## Li2CN2 (I4/mmm, No. 139), sheared by +3.6% between the [100] and [001] axes
GW (G₀W₀@PBE) results
remark: doubtful: the step to a band edge, which was taken from another method's bands, may not hold here
theoretical min. direct gap: 5.923 eV

## 3C-SiC, +3% biaxial strain in (110), no Poisson relaxation
HSE06@PBE results
theoretical min. direct gap: 5.364 eV
observed: unstrained SiC (3C, F-43m): smallest direct gap 5.8 eV (X5v-X1c critical point transition, assigned with band calculation, reflectivity)

## PtS (platinum sulfide) (P42/mmc, No. 131), under 7.5 GPa
HSE06@PBE results
theoretical min. direct gap: 1.767 eV
observed: PtS (P42/mmc) at ambient pressure: optical gap 0.8 eV (298 K)

## BN (Fmm2, No. 42), (010) plane strained biaxially by +0.5%
LDA (VWN) results
theoretical min. direct gap: 4.325 eV
observed: BN (hexagonal (h-BN), P63/mmc): smallest direct gap 6.45 eV (film, doped, 300 K, photocurrent excitation spectroscopy)

## CaZn2As2 (calcium zinc arsenide) (P-3m1, No. 164)
GW (G₀W₀@PBE) results
theoretical min. direct gap: 1.083 eV

## antiperovskite K3BrO
GW (G₀W₀@PBE) results
theoretical min. direct gap: 2.054 eV

## B1 MgS
GW (G₀W₀@LDA) results
theoretical min. direct gap: 5.248 eV

## rock salt LiCl (Fm-3m, No. 225), (001) plane strained biaxially by +3.6%
r²SCAN results
theoretical min. direct gap: 7.032 eV
observed: unstrained LiCl (NaCl structure, Fm-3m): band gap 9.4 eV

## ScInN2 (scandium indium nitride) (P-4m2, No. 115), uniaxial strain ∥ [001]: +1.2%
r2SCANh results
theoretical min. direct gap: 2.970 eV

## antifluorite Na2Se, under 2 GPa
HSE06@PBE results
theoretical min. direct gap: 3.180 eV

## InAlP2 (indium aluminum phosphide) (P3m1, No. 156), +1.6% biaxial strain in (0001), no Poisson relaxation
HSE06@PBE results
theoretical min. direct gap: 2.267 eV
observed: Al0.5In0.5P (alloy, F-43m): smallest direct gap 2.69 eV (film, 5 K)

## GaBAs2 (P-4m2, No. 115), (001) plane strained biaxially by +1.2%
LDA (VWN) results
theoretical min. direct gap: 0.642 eV

## InAl2P2As (I-4m2, No. 119)
rSCAN results
theoretical min. direct gap: 2.108 eV

## Ga2AlAs3 (gallium aluminum arsenide) (I-4m2, No. 119)
PBEsol results
theoretical min. direct gap: 0.828 eV

## B3 ZnO, (111) plane strained biaxially by +2%
HSE06@PBE results
theoretical min. direct gap: 2.348 eV
observed: unstrained ZnO (zinc blende, F-43m): band gap 3.27 eV

## CdI2-type ZnH2O2
HSE06@PBE results
theoretical min. direct gap: 4.922 eV

## NaInO2 (sodium indium oxide) (R-3m, No. 166)
HSE06@PBE results
theoretical min. direct gap: 3.599 eV
observed: optical gap 3.85 eV (from a Tauc plot, at an unstated temperature, by diffuse reflectance, on a powder)

## rock salt BaS
HSE06@PBE results
theoretical min. direct gap: 3.170 eV
observed: smallest direct gap 3.94 eV (NaCl structure, 2 K, at X)

## antifluorite K2S, under 1.5 GPa
GW (G₀W₀@PBE) results
theoretical min. direct gap: 4.672 eV

## Ge5Si (P3m1, No. 156)
optB88-vdW results
theoretical min. direct gap: 0.202 eV

## zinc blende BP (F-43m, No. 216), (001) plane strained biaxially by -1.5%
GW (G₀W₀@PBE) results
theoretical min. direct gap: 4.250 eV
observed: BP (F-43m): smallest direct gap 4.25 eV (film, photo- and electroreflectance)

## B2PSb (R3m), +3% biaxial strain in the (0001) plane
GW (G₀W₀@PBE) results
theoretical min. direct gap: 1.714 eV

## cubic BAs, (001) plane strained biaxially by +2.25%
HSE06 results
theoretical min. direct gap: 3.769 eV
observed: unstrained BAs (zinc blende, F-43m): smallest direct gap 4.12 eV (300 K, spectroscopic ellipsometry)

## rock salt SrSe, under 4 GPa
PBEsol0 results
theoretical min. direct gap: 4.505 eV
observed: SrSe (NaCl type, Fm-3m) at ambient pressure: smallest direct gap 4.47 eV (single crystal, 2 K, direct gap at X point)

## cubic Ag2O (Pn-3m), at 6 GPa
WC results
remark: doubtful: the gap is so narrow that the bands may be crossed or inverted
theoretical min. direct gap: 0.048 eV
observed: Ag2O (Pn-3m) at ambient pressure: band gap 1.46 eV

## MgGeN2 (R-3m, No. 166)
TASK results
theoretical min. direct gap: 4.364 eV
observed: MgGeN2 (Pna21): band gap 4.28 eV (film, optical transmittance)

## In2AlP3 (I-4m2)
HSE06@PBE results
theoretical min. direct gap: 2.078 eV

## MgCd2S3 (magnesium cadmium sulfide) (P3m1, No. 156)
PBEsol results
theoretical min. direct gap: 1.498 eV

## fluorite CdF2, under 9 GPa
GW (G₀W₀@PBE) results
theoretical min. direct gap: 6.451 eV
observed: CdF2 (Fm-3m) at ambient pressure: smallest direct gap 8.4 eV

## delafossite CuInO2 (R-3m, No. 166), under 3 GPa
r²SCAN results
theoretical min. direct gap: 1.321 eV

## MgCdS2 (magnesium cadmium sulfide) (P3m1, No. 156), uniaxial strain ∥ [0001]: -1.5%
PBE0@PBE results
theoretical min. direct gap: 3.732 eV

## HfNiSn half-Heusler
PBE0 results
theoretical min. direct gap: 2.182 eV